DFT results

MoWIr4Ga2 (P4/mmm) was studied in LAK (remark: doubtful: it includes the strain energy of another functional's geometry), where its energy of formation equals -0.42 eV per atom. Within DFT-LDA, ZrNb2MoS8 (zirconium niobium molybdenum sulfide) (P3m1) (remark: doubtful: it includes the strain energy of another functional's geometry) is found to have an energy of formation of -1.39 eV per atom. Mn3NP (Cmcm) was studied in r²SCAN (remark: doubtful), where its energy of formation equals -0.47 eV per atom. RhB (rhodium boride) (P63/mmc) was studied in GGA-PBEsol, where its energy of formation equals -0.43 eV per atom. Within HSE, MoIr3Al2 (P4/mmm) (remark: doubtful: it includes the strain energy of another functional's geometry) is found to have an energy of formation of -0.89 eV per atom. C6H7ClO3 (P1) was studied in r2SCAN+D3(BJ), where its energy of formation equals -0.29 eV per atom. C16H24I4CuN2 (C2) was studied in DFT-LDA (remark: doubtful: it includes the strain energy of another functional's geometry), where its energy of formation equals -0.28 eV per atom. Ti2RuRhCo2Al2 (P-4m2) was studied in vdW-DF-cx (remark: doubtful: it includes the strain energy of another functional's geometry), where its energy of formation equals -0.78 eV per atom. Within PBEsol+D3(BJ), BaSrPb2Zn2N4 (Amm2) (remark: doubtful: it includes the strain energy of another functional's geometry) is found to have an energy of formation of -0.09 eV per atom. Within r²SCAN, In6MoO12 (indium molybdenum oxide) (R-3) is found to have an energy of formation of -1.88 eV per atom. Within MACE-MPA-0 (machine-learned potential), LaLi2BiS4 (lanthanum lithium bismuth sulfide) (P2/m) is found to have an energy of formation of -1.29 eV per atom. Within WC, Pd3Pt3Si8 (P2/m) (remark: doubtful: it includes the strain energy of another functional's geometry) is found to have an energy of formation of -0.48 eV per atom. Mn6Al2O (manganese aluminum oxide) (P-3m1) was studied in GGA-PBEsol, where its energy of formation equals -0.29 eV per atom. intermetallic NbPtIn (P-62m) was studied in AM05 (remark: doubtful: it includes the strain energy of another functional's geometry), where its energy of formation equals -0.30 eV per atom. intermetallic MgYCu4 (F-43m) was studied in GGA-PBEsol, where its energy of formation equals -0.24 eV per atom. Within r²SCAN, Hg2ZnSSe2 (Cmc21) is found to have an energy of formation of -0.44 eV per atom. Ca2YS3 (P-3m1) was studied in r²SCAN, where its energy of formation equals -2.41 eV per atom. BiTe (F-43m) was studied in RPA@r2SCAN, where its energy of formation equals 0.35 eV per atom. In the lab, BiTe (P-3m1) shows a formation enthalpy of -34 kJ/mol (298 K, EMF of concentration cells). Co3Sb (cobalt antimonide) (Pm-3m) was studied in MS-PBEl, where its energy of formation equals 0.05 eV per atom. LiLa2AuO2S2 (P-4m2) was studied in PBEsol+D3, where its energy of formation equals -2.45 eV per atom. Mg3InTe4 (magnesium indium telluride) (Cmmm) was studied in GGA-PBEsol, where its energy of formation equals -0.67 eV per atom. Within MACE-MPA-0 (machine-learned potential), MgMn2B2 (magnesium manganese boride) (I4/mmm) is found to have an energy of formation of -0.11 eV per atom. Within PET-OMAD-S (machine-learned potential), Sn2Cd2SeTe3 (R-3m) is found to have an energy of formation of -0.32 eV per atom. intermetallic Mn4Co3Ni (Amm2) was studied in PET-OMat-S (machine-learned potential), where its energy of formation equals 0.03 eV per atom. Within GGA-PBEsol, Li2SrGeSe4 (I-42m) is found to have an energy of formation of -1.13 eV per atom. Within r²SCAN, intermetallic Fe4Ni3Pt2 (Imm2) is found to have an energy of formation of -0.18 eV per atom. intermetallic Ta3Pd (Cmcm) was studied in HSE, where its energy of formation equals -0.11 eV per atom. Ruddlesden–Popper Sr3Ti2O7 was studied in vdW-DF2 (remark: doubtful: it includes the strain energy of another functional's geometry), where its energy of formation equals -3.45 eV per atom. Within r²SCAN, LiO (P63/mmc) (started as wurtzite) is found to have an energy of formation of -0.98 eV per atom. Measurements on Li2O2 (hexagonal, P63/mmc) find a formation enthalpy of -636 kJ/mol, or -1.65 eV/atom. Within GGA-PBEsol, intermetallic CoIn4 (Im-3m) is found to have an energy of formation of 0.04 eV per atom. intermetallic Ni2Cu4SnBi7 (Pm) was studied in AM05 (remark: doubtful: it includes the strain energy of another functional's geometry), where its energy of formation equals 0.19 eV per atom. Within GGA-PBEsol, Ni2Mo2Si3Ge (P4mm) is found to have an energy of formation of -0.22 eV per atom.